First-principles data

We ran DFT (LDA) on ordered Mg$_{0.4}$Zn$_{0.6}$O (space group I$\bar{4}$m2, No. 119) and found that its average electron effective mass is 0.23 m0.

We ran DFT-PBEsol on NaInS$_2$ (space group R$\bar{3}$m, No. 166) (+2% biaxial strain in the (0001) plane) and found that its ε(0) is 16.0.

We ran DFT (LDA) on 3R-MoTe$_2$ and found that its calculated direct gap E$_g$,dir is 1.197 eV. Measurements on MoTe2 (P63/mmc) find a smallest direct gap of 1.03 eV (room-temperature photoluminescence).

When Zn3InScO6 (space group R3m) is calculated with DFT-PBEsol, the E$_f$ is -1.94 eV/atom.

We ran DFT-PBEsol on corundum-type In$_2$O$_3$ (space group R$\bar{3}$c, No. 167) (remark: doubtful: it includes the strain energy of another functional's geometry) and found that its E$_f$ is -1.66 eV/atom. As measured, In2O3 (R-3c) has a formation enthalpy of -925.92 kJ/mol, or -1.9193 eV/atom (α, 298 K).

We ran BLYP on ordered Na$_{0.5}$Li$_{0.5}$InSe$_2$ (space group C222$_1$, No. 20) (remark: doubtful: it includes the strain energy of another functional's geometry) and found that its E$_f$ is -0.88 eV/atom.

When ScNbN$_2$O (space group Cmmm, No. 65) (-1% uniaxial strain along [010]) is calculated with PET-OMAD-S (machine-learned potential), the atomic volume is 16.0 Å³/atom.

When wurtzite GaSb (space group P63mc) is calculated with PW91, the lowest Γ-point phonon frequency excluding acoustic modes (imaginary reported as negative) is 38.83 cm^-1.

We ran DFT (r2SCAN) on Hf3Si3N8 (space group C2) and found that its atomic volume is 11.6 Å³/atom.

We ran PBE+D3(BJ) on LuScO$_2$Br$_2$ (space group P4mm, No. 99) (-3.6% biaxial strain in the (001) plane, other dimensions held) and found that its lowest Γ-point phonon frequency excluding acoustic modes (imaginary reported as negative) is 66.01 cm^-1, its ⟨ε$_∞$⟩ is 4.707, its n$_{avg}$ (long-wavelength limit, mean over directions) is 2.170 and its n$_e$ − n$_o$ is -0.180.

We ran RPBE on SnSi$_2$O$_6$ (space group C222, No. 21) and found that its E$_f$ is -1.96 eV/atom.

When ordered In$_{0.5}$Al$_{1.5}$O$_3$ (space group R3, No. 146) (+1.2% biaxial strain in the (0001) plane) is calculated with HSE06@PBE, the calculated electronic band gap is 5.24 eV.

When La$_2$TiCoO$_6$ (space group Fm$\bar{3}$m, No. 225) is calculated with TPSS, the magnetic moment is 0.30 μB/atom.

When half-Heusler NiFeSb is calculated with AM05 (remark: not the ground state), the atomic volume is 15.9 Å³/atom.

We ran rVV10 on ordered W$_{0.25}$Mo$_{0.75}$Te$_2$ (space group Pmm2, No. 25) and found that its orientationally averaged effective hole mass (harmonic average) is 1.330 m0.

We ran DFT (r2SCAN) on InCuO (space group Cmme, No. 67) (remark: doubtful: it relaxed to a cell whose proportions differ from the given one's by over 8%) and found that its E$_f$ is -0.54 eV/atom.

When wurtzite CdS (space group P6$_3$mc, No. 186) is calculated with DFT (LDA), the lowest Γ-point phonon frequency excluding acoustic modes (imaginary reported as negative) is 40.98 cm^-1.

We ran DFT (r2SCAN) on In$_2$AlGaN$_3$As (space group Amm2, No. 38) and found that its E$_f$ is -0.24 eV/atom.

We ran Stillinger-Weber (force field) on Cd4Hg2STe5 (space group P3m1) (-1% uniaxial strain along [0001]) and found that its strain energy per atom is 0.597 meV atom⁻¹ and its σ (uniaxial, tension positive) is -0.593 GPa.

When NbTiReWS$_8$ (space group Pmm2, No. 25) is calculated with DFT-PBE, the N(E) within ~0.4 eV of E$_F$ is 0.459 states/eV per atom.

When TiW (space group Pm$\bar{3}$m, No. 221) (+2.4% uniaxial strain along [111]) is calculated with DFT-PBE, the atomic volume is 16.2 Å³/atom.

We ran DFT (r2SCAN) on Tl$_2$CoVF$_7$ (space group Imma, No. 74) and found that its magnetic moment is 0.46 μB/atom.

We ran DFT-PBE on rock-salt YN (space group Fm$\bar{3}$m, No. 225) and found that its atomic volume is 14.7 Å³/atom. In experiments on it, the volume is 14.65 Å³/atom (diffraction).

We ran WC on YSc$_2$In$_3$N$_6$ (space group C2/m, No. 12) (+1.6% uniaxial strain along [010]) (remark: doubtful: the gap is so narrow that the bands may be crossed or inverted) and found that its calculated direct gap E$_g$,dir is 0.324 eV.

We ran DFT-PBE on L10 NiZn (space group P4/mmm, No. 123) (-1% uniaxial strain along [110]) and found that its lowest Γ-point phonon frequency excluding acoustic modes (imaginary reported as negative) is 202.3 cm^-1.

When rock-salt ZnO (space group Fm-3m) is calculated with rigid-ion Morse (force field), the total-energy difference E − E_P42/mnm is -80.70 meV atom⁻¹.

When In3GaPAs3 (space group Pm) (-2.4% biaxial strain in the (100) plane) is calculated with PET-MAD-S 1.6+D3(BJ) (machine-learned potential), the atomic volume is 25.3 Å³/atom.

When MnCo$_3$ (space group P4/mmm, No. 123) (+1% biaxial strain in the (001) plane) is calculated with r2SCAN+rVV10, the magnetic moment is 2.24 μB/atom. Experiment gives unstrained Co0.75Mn0.25 (alloy, Fm-3m) a saturation moment per atom of 0.5 μB (magnetisation).

When NiSO (space group R3m) is calculated with rev-vdW-DF2, the atomic volume is 13.5 Å³/atom.

We ran rVV10 on TiOCl (space group Pmmn, No. 59) (+3% biaxial strain in the (001) plane, other dimensions held) (remark: doubtful) and found that its strain energy per atom is 15.54 meV atom⁻¹.

When Si (space group P6$_3$/mmc, No. 194) is calculated with LAK, the N(E) within ~0.2 eV of E$_F$ is 0.342 states/eV per atom.

We ran DFT-PBEsol on H$_2$MnFeO$_4$ (space group Pmc2$_1$, No. 26) (-1.5% uniaxial strain along [010], other dimensions held) (remark: doubtful: the cell isn't fully relaxed) and found that its magnetic moment is 0.10 μB/atom.